{"formula": "MgHfZr2", "sg": "Pmm2", "xc": "DFT-PBEsol", "V/N [Å^3/atom]": 21.9}
{"formula": "ordered Ge0.75Si0.25", "sg": "P3m1", "xc": "DFT-r2SCAN", "V/N [Å^3/atom]": 22.1}
{"formula": "TiVO4", "sg": "P21/c", "case": "-0.8% uniaxial strain along [100]", "xc": "PET-OMat-S (machine-learned potential)", "V/N [Å^3/atom]": 10.5}
{"formula": "cubic BaFeO3", "sg": "Pm-3m", "xc": "DFT-PBEsol", "V/N [Å^3/atom]": 11.8, "observed": "BaFeO3 (R3m): volume 13.08 Å³/atom (293 K, diffraction)"}